DFT results

According to DFT (PBE), substitutional S on the N site (SN) (site 1 of 2) in Zr4CN3 (R-3m) (16.7% S) has a lattice parameter a of 3.303 Å, a lattice constant c of 33.34 Å, a ⟨d⟩ from the doped site to its 6 NNs of 2.683 Å and a ΔV_atom/V_atom of 5.708 %.
At the DFT (PBEsol) level, substitutional Mg on the Bi site (Mg_Bi) in tetragonal scheelite bismuth vanadate (I41/a) (1 in 4) shows a lattice parameter a of 5.039 Å, a lattice constant c of 11.26 Å, a ⟨d⟩ from the doped site to its 8 NNs of 2.331 Å and a ΔV_atom/V_atom of -5.368 %.
According to DFT (PBEsol), substitutional Cl on the O site (ClO) (4-fold site) in orthorhombic lanthanum lutetium oxide (8.33% Cl) has a lattice parameter a of 5.882 Å, a lattice parameter b of 8.803 Å, a lattice constant c of 5.943 Å, a ⟨d⟩ from the doped site to its 4 NNs of 2.741 Å and a ΔV_atom/V_atom of 6.890 %.
According to r²SCAN+D3(BJ), GaIn3Se4 (P3m1) has a lattice parameter a of 3.950 Å and a lattice constant c of 16.77 Å.
At the DFT (PBEsol) level, TiNbO4 (P4/mmm) shows a lattice parameter a of 3.445 Å, a lattice constant c of 4.869 Å, a crystal density of 5.883 g/cm³, a mean NN distance of 2.108 Å and a Ti–neighbour distance averaged over the 8 closest atoms of 2.107 Å.
According to DFT (PBEsol), GaIn2Sb3 (P3m1) has a lattice parameter a of 4.517 Å and a lattice constant c of 11.08 Å.
Experiment gives MgH2 (P42/mnm) a = 4.501, c = 3.01 Å (α, rutile). At the r2SCAN meta-GGA level, α-magnesium hydride (P42/mnm) shows a lattice parameter a of 4.485 Å and a lattice constant c of 2.997 Å.
In the lab, BN (F-43m) shows a = 3.616 Å (zincblende, X-ray powder diffraction). According to DFT (PBE), BN (F-43m) has a lattice parameter a of 3.625 Å.
Experiment gives Bi2Se3 (R-3m) a = 4.143, c = 28.676 Å (tetradymite, 298 K) and a density of 7.68 g/cm³ (paraguanajuatite, single crystal). At the r²SCAN+D3(BJ) level, rhombohedral Bi2Se3 (R-3m) shows a lattice parameter a of 4.143 Å, a lattice constant c of 29.25 Å, a crystal density of 7.502 g/cm³, a mean NN distance of 2.897 Å and an average layer-to-layer distance of 9.750 Å.
At the r2SCAN meta-GGA level, substitutional Pb on the Ag site (Pb_Ag) (4-fold site) in silver orthovanadate (Ag3VO4) (P-1) (1 in 12) shows a lattice parameter a of 4.993 Å, a lattice parameter b of 5.613 Å, a lattice constant c of 9.800 Å, a ⟨d⟩ from the doped site to its 4 NNs of 2.505 Å and a ΔV_atom/V_atom of 1.986 %.
At the PBE+D3(BJ) level, SnVS4 (P2/m) (remark: not the ground state) shows a lattice parameter a of 5.423 Å, a lattice parameter b of 3.437 Å and a lattice constant c of 6.273 Å.
According to DFT (PBEsol), K substituting for Sr in rock-salt SrO (Fm-3m) (1 in 16) has a lattice parameter a of 5.144 Å, a ⟨d⟩ from the doped site to its 6 NNs of 2.692 Å and a ΔV_atom/V_atom of 0.613 %.
At the DFT (PBEsol) level, tin telluride (SnTe) (I4/mmm) (under +1% of biaxial strain in the (001) plane) shows a lattice parameter a of 4.485 Å and a lattice constant c of 6.270 Å.
At the r2SCAN meta-GGA level, Al2In2AsSb3 (Pm) shows a lattice parameter a of 8.879 Å, a lattice parameter b of 4.415 Å and a lattice constant c of 12.41 Å.
At the DFT (PBE) level, Sn substituting for Al (site 4 of 4) in GaAl4As3Sb2 (Cm) (1 in 12) shows a lattice parameter a of 7.344 Å, a lattice parameter b of 4.237 Å, a lattice constant c of 17.34 Å, a ⟨d⟩ from the doped site to its 4 NNs of 2.788 Å and a ΔV_atom/V_atom of 2.426 %.
According to DFT (PBE), Mn substituting for Ir in hcp Ir (P63/mmc) (6.25% Mn) has a lattice parameter a of 2.745 Å, a lattice constant c of 4.429 Å, a ⟨d⟩ from the doped site to its 12 NNs of 2.718 Å and a ΔV_atom/V_atom of -0.930 %.
In experiments on SnO (P4/nmm), a = 3.8, c = 4.82 Å (B10 or B11 type) and the density is 6.32 g/cm³ (black tetragonal). According to PBE+D3(BJ), α-SnO (P4/nmm) has a lattice parameter a of 3.834 Å, a lattice constant c of 4.731 Å, a crystal density of 6.433 g/cm³, a mean NN distance of 2.241 Å and an average layer-to-layer distance of 4.731 Å.
According to DFT (PBEsol), substitutional Ti on the Al site (TiAl) (next to 3 C and 2 O) in aluminum monoxycarbide (Al2CO) (P-6m2) (1 in 16) has a lattice parameter a of 3.479 Å, a lattice constant c of 4.080 Å, a ⟨d⟩ from the doped site to its 5 NNs of 2.059 Å and a ΔV_atom/V_atom of 1.104 %.
At the DFT (PBE) level, SiPb (P63mc) shows a lattice parameter a of 4.429 Å, a lattice constant c of 7.283 Å, a crystal density of 6.314 g/cm³, a mean NN distance of 2.715 Å and a shortest interatomic distance d_min of 2.715 Å.
According to DFT (PBEsol), KGaF4 (I-4m2) has a lattice parameter a of 7.442 Å, a lattice constant c of 3.451 Å and a crystal density of 3.212 g/cm³.
According to DFT (PBEsol), an isolated sheet of GeIBr has a lattice parameter a of 4.072 Å, a mean NN distance of 2.854 Å, a thickness d from the bottommost to the topmost atom of 3.632 Å, an I–neighbour distance averaged over the 3 closest atoms of 2.974 Å and a Br–neighbour distance averaged over the 3 closest atoms of 2.803 Å.
At the DFT (PBE) level, CdHgSe2 (Pmn21) shows a lattice parameter a of 4.406 Å, a lattice parameter b of 8.804 Å, a lattice constant c of 6.233 Å, a crystal density of 6.469 g/cm³, a mean NN distance of 2.691 Å and a Hg–neighbour distance averaged over the 4 closest atoms of 2.708 Å.
According to DFT (PBEsol), substitutional Ir on the Pd site (IrPd) in Pd3Mg2O8 (P63mc) (1 in 6) has a lattice parameter a of 6.074 Å, a lattice constant c of 9.059 Å, a ⟨d⟩ from the doped site to its 6 NNs of 1.996 Å and a ΔV_atom/V_atom of 0.701 %.
According to DFT (PBE), Al5GaAs6 (Pmm2) has a lattice parameter a of 4.057 Å, a lattice parameter b of 12.18 Å, a lattice constant c of 5.728 Å, a crystal density of 3.838 g/cm³, a mean NN distance of 2.482 Å and an As–neighbour distance averaged over the 4 closest atoms of 2.483 Å.
Experimentally, CsScCl3 (P63/mmc) has a = 7.35, c = 6.045 Å (diffraction). At the DFT (PBE) level, CsScCl3 (P63/mmc) shows a lattice parameter a of 7.645 Å and a lattice constant c of 5.995 Å.
At the DFT (PBE) level, substitutional N on the O site (NO) in ZnLaSbO (P4/nmm) (1 in 8) shows a lattice parameter a of 4.235 Å, a lattice constant c of 9.851 Å, a ⟨d⟩ from the doped site to its 4 NNs of 2.360 Å and a ΔV_atom/V_atom of 1.585 %.
At the DFT (PBE) level, substitutional Ge on the N site (GeN) (next to 3 Si and 1 Zn) in zinc silicon nitride (ZnSiN2) (P3m1) (1 in 18) shows a lattice parameter a of 3.121 Å, a lattice constant c of 5.364 Å, a ⟨d⟩ from the doped site to its 4 NNs of 2.251 Å and a ΔV_atom/V_atom of 5.283 %.
At the DFT (PBE) level, substitutional C on the N site (CN) in α-lithium nitride (under +1% of biaxial strain in the (0001) plane, 1 in 8) shows a lattice parameter a of 3.671 Å, a lattice constant c of 3.906 Å, a ⟨d⟩ from the doped site to its 8 NNs of 2.130 Å and a ΔV_atom/V_atom of 1.178 %.
At the r2SCAN meta-GGA level, Ga substituting for Ge in Sn3Ge2SiN8 (Imm2) (1 in 4) shows a lattice parameter a of 6.045 Å, a lattice parameter b of 6.130 Å, a lattice constant c of 8.574 Å, a ⟨d⟩ from the doped site to its 6 NNs of 2.112 Å and a ΔV_atom/V_atom of 0.389 %.
As measured, AuMg3 (P63/mmc) has a = 4.64, c = 8.46 Å (DO18). At the DFT (PBE) level, AuMg3 (P63/mmc) shows a lattice parameter a of 4.712 Å, a lattice constant c of 8.511 Å, a crystal density of 5.476 g/cm³, a mean NN distance of 2.752 Å and a shortest interatomic distance d_min of 2.721 Å.
According to DFT (PBEsol), Al3In2PAs4 (Imm2) has a lattice parameter a of 4.093 Å, a lattice parameter b of 4.104 Å, a lattice constant c of 28.94 Å, a crystal density of 4.381 g/cm³, a mean NN distance of 2.475 Å and a shortest interatomic distance d_min of 2.404 Å.
At the DFT (PBEsol) level, BST50 (BaSrTi2O6) (Cm) shows a lattice parameter a of 7.929 Å, a lattice parameter b of 7.845 Å, a lattice constant c of 3.932 Å, a crystal density of 5.658 g/cm³, a mean NN distance of 2.062 Å and a conventional-cell β of 90.12 degrees.